r2SCAN shifted to the HSE06 gap run on triclinic CuMgP2O7 (space group #2) finished: refractive index in the long-wavelength limit = 1.67, ε_∞ = 2.81, real part of the complex refractive index at 589 nm = 1.70, optical anisotropy Δn in the long-wavelength limit = 0.111, 589 nm birefringence = 0.129, V-number = 42
r²SCAN run on triclinic Yb2NCl3 (space group #2) finished: average net Bader charge per Yb atom = 1.71 e, average net Bader charge per N atom = -1.07 e, average net Bader charge per Cl atom = -0.78 e
r²SCAN run on trigonal CaGeSeO6 (space group #163) finished: first-order pressure coefficient of the electronic gap = 50.7 meV/GPa, calculated band-gap deformation potential dE_g/d ln V = -5.97 eV, calculated V(∂E_g^dir/∂V) = -6.04 eV, inverse volume compressibility = 118 GPa
r²SCAN run on tetragonal rhodium copper germanide RhCuGe (space group #129) (remark: metallic, and in good metals electrons carry most of the heat) finished: bulk-to-shear modulus ratio = 3.04, longitudinal sound velocity v_L = 5.22 km/s, shear-wave speed c_s = 2.50 km/s, average acoustic velocity = 2.81 km/s, T_D = 352 K, κ_ph,min = 1.0 W m⁻¹ K⁻¹
r2SCAN shifted to the HSE06 gap run on corundum-type Mg4Ta2O9 finished: photon energy at which the direct absorption coefficient reaches 1 μm⁻¹ = 6.01 eV, calculated absorption onset energy minus bandgap = 0.03 eV, photon energy at which the direct absorption coefficient reaches 10 μm⁻¹ = 6.68 eV, direct contribution to the absorption coefficient at 589 nm = 0.00 per μm, ideal solar cell efficiency for a 0.5 μm thick absorber with direct absorption only = 0.0 %
r²SCAN run on tetragonal intermetallic CaZrPd6 (space group #123) finished: maximum ρλ over the transport axes = 19.0 ×10⁻¹⁶ Ω m²
r²SCAN run on monoclinic yttrium nickel phosphide Y3Ni7P4 (space group #12) finished: relative change in magnetic moment per unit volumetric strain, (dM/M)/(dV/V) = 3.04, inverse volume compressibility = 149 GPa
r2SCAN shifted to the HSE06 gap run on PbRuF6 (space group P-1) finished: principal refractive index at 589 nm (27° from a) = 1.74, 589 nm refractive index for polarization 30° off the c-axis = 1.83, RI at 589 nm (vibration direction 33° from b) = 1.91
r²SCAN run on Y6Au5Zn (space group Cmmm) finished: plasma energy = 3.88 eV, Fermi velocity v_F (rms) = 5.01 ×10⁵ m/s, interconnect figure of merit ρλ = 17.6 ×10⁻¹⁶ Ω m², minimum unscreened plasma frequency = 3.79 eV, largest principal value of ω_p = 4.00 eV, product of resistivity and electron mean free path along the most favourable axis = 17.2 ×10⁻¹⁶ Ω m²
r2SCAN+U shifted to the HSE06 gap run on orthorhombic rubidium iron fluoride RbFeF3 (space group #65) finished: a-axis refractive index at 589 nm = 1.55, refractive index n_b at 589 nm = 1.54, refractive index n_c at 589 nm = 1.54
r²SCAN run on CsO3 (space group P21/c) finished: maximum spin moment within an atomic sphere = 0.29 μB, mean spin-splitting energy over the uppermost 1 eV of the occupied bands = 0.005 eV, mean spin-splitting energy over the first 1 eV of the unoccupied bands = 0.003 eV, total energy of the lowest non-AM ordering minus that of the lowest AM ordering = 0.0 meV per magnetic atom
r2SCAN+rVV10 run on triclinic C4H12CaO10 (space group #2) finished: n-type DOS effective mass = 5.5 m_e, CB effective density of states at 300 K = 3.3e+20 cm^-3, energy separation to the next conduction band = 0.01 eV, effective hole mass = 5.7 m_e, density-of-states mass m_d* for holes = 7.0 m_e, valence band effective density of states N_v at 300 K = 4.6e+20 cm^-3
r2SCAN+U run on triclinic Ni2CoMn3(PO4)6 (space group #1) finished: mean atomic volume = 11.6 Å3/atom
r2SCAN+rVV10 run on hexagonal francium cerium sulfide FrCeS2 (space group #194) finished: basal-plane hole effective mass = 26 m_e
r2SCAN shifted to the HSE06 gap run on Rb2CdZn2O4 (space group C2/m) finished: calculated absorption onset energy minus bandgap = 0.63 eV, photon energy at which the direct absorption coefficient reaches 10 μm⁻¹ = 3.93 eV, direct contribution to the absorption coefficient at 589 nm = 0.00 per μm, ideal solar cell efficiency for a 0.5 μm thick absorber with direct absorption only = 2.9 %
HSE06 run on triclinic C20H14CdO10 (space group #2) finished: calculated energy band gap = 3.53 eV
r²SCAN run on CrSbS2 (space group R-3m) finished: calculated E_g^SOC = 0.00 eV
r²SCAN run on tetragonal intermetallic CaCoIn6 (space group #123) finished: Bader volume averaged over Ca sites = 16.9 Å3, Bader volume averaged over Co sites = 16.1 Å3, Bader volume averaged over In sites = 26.8 Å3
r2SCAN+rVV10 run on triclinic titanium telluride Ti3Te5 (space group #2) finished: single-crystal elastic constant C45 = -1.1 GPa, single-crystal elastic constant C46 = -3.7 GPa, single-crystal elastic constant C56 = -1.0 GPa
r2SCAN+rVV10 run on cubic rubidium scandium chloride Rb3ScCl6 (space group #225) finished: E_hull = 77 meV atom⁻¹, E_coh = 3.84 eV per atom, ρ_calc = 2.59 g cm⁻³
r²SCAN run on cubic intermetallic Zr4Bi3 (space group #220) finished: partial DOS of Zr 4d states at E_F per eV and Zr atom = 1.09, partial DOS of Bi 6s states at E_F per eV and Bi atom = 0.019, partial DOS of Bi 6p states at E_F per eV and Bi atom = 0.15
r2SCAN+rVV10 run on monoclinic C17H18O4 (space group #9) finished: mean atomic volume = 9.2 Å3/atom
r2SCAN+rVV10 run on monoclinic ammonium hexachloropalladate (space group #14) finished: single-crystal elastic constant C46 = -0.1 GPa
r²SCAN run on orthorhombic intermetallic Co2Pt (space group #63) finished: Fermi-level density of states = 0.53 per eV per atom
r²SCAN run on orthorhombic LiCu2BP2O8(OH)2 (space group #19) finished: mean atomic volume = 10.2 Å3/atom; vs expt.: volume = 10.24 Å³/atom (296 K, diffraction)
r²SCAN run on tetragonal intermetallic La7Pd2Zn (space group #127) finished: E_f = -0.43 eV per atom
r²SCAN run on monoclinic silver tellurate (space group #12) finished: number of electrons in occupied 4d states per Ag atom = 9.8, occupied Ag 4d band center relative to the Fermi level = -2.42 eV, number of electrons in occupied 5s states per Te atom = 0.8, occupied Te 5s band center relative to the Fermi level = -10.88 eV, number of electrons in occupied 5p states per Te atom = 1.3, occupied Te 5p band center relative to the Fermi level = -6.75 eV
r²SCAN run on Fe2IrSi (space group P4mm) finished: Ir-projected spin moment magnitude from a calculation with spin-orbit coupling = 0.20 μB, total m_s (with SOC) = 5.01 μB per formula unit
r2SCAN+U+rVV10 run on monoclinic barium manganese bromide Ba2MnBr6 (space group #14) finished: EFG V_zz (Ba) = 3.41 ×10²¹ V/m², Ba-site field-gradient asymmetry parameter = 0.98, Ba quadrupolar coupling constant C_Q (absolute value) = 19.4 MHz, position of the highest-frequency peak in the barium NQR spectrum = 11.2 MHz, EFG V_zz (Mn) = 2.15 ×10²¹ V/m², Mn-site field-gradient asymmetry parameter = 0.90
r2SCAN+U+rVV10 run on triclinic potassium thallium tungsten bromide K2TlWBr8 (space group #2) finished: E_hull = 78 meV atom⁻¹, ρ_calc = 4.68 g cm⁻³
r²SCAN run on K2SrGeO4 (space group I-4) finished: E_hull = 58 meV atom⁻¹, E_coh = 4.51 eV per atom, ρ_calc = 3.39 g cm⁻³
r2SCAN+U run on monoclinic magnesium manganese oxide MgMn6O12 (space group #9) finished: m_h* (∥ b) = 5.0 m_e, hole mass m_h at 2 degrees from [10−1] = 12 m_e